Q: What does HSEsol give for Ga5Ba4LiSe12 in No. 114?
A: The theoretical energy band gap is 2.90 eV.

Q: What does HSE06 give for yellow-phase SnCsI3?
A: The lattice parameter a is 10.637 Å, the lattice constant b is 4.781 Å and the unit-cell parameter c is 18.055 Å.
When it is measured, a = 10.35, b = 4.763, c = 17.684 Å (300 K, X-ray diffraction, on the paper's own axes).

Task: estimate the optB88-vdW result for NaCl-type LiBr.
Answer: bulk modulus B 28 GPa
Measurements on it find a bulk modulus of 24.3 GPa (piston volume).

Q: What does LAK give for BaZnF4 in Cmc21?
A: The formation energy from the elements is -3.54 eV per atom.

Task: estimate the optB88-vdW result for antifluorite Na2S.
Answer: C33 55.8 GPa, C44 18.4 GPa and C66 18.4 GPa
Measurements on it find a C44 of 21.3 GPa (antifluorite).

Task: estimate the r2SCAN+D3 result for wurtzite MgTe.
Answer: lattice parameter a 4.550 Å and unit-cell parameter c 7.411 Å
When it is measured, a = 4.54, c = 7.39 Å (wurtzite, 298 K).

Task: estimate the optB86b-vdW result for Ag2KPS4 in No. 121.
Answer: volume per atom 22.2 Å^3/atom
As measured, it has a volume of 22.56 Å³/atom (diffraction).

Q: What does rVV10 give for δ-Y2S3?
A: The lattice parameter a is 10.235 Å, the lattice constant b is 4.044 Å, the unit-cell parameter c is 17.747 Å and the lattice parameter β is 98.58 degrees.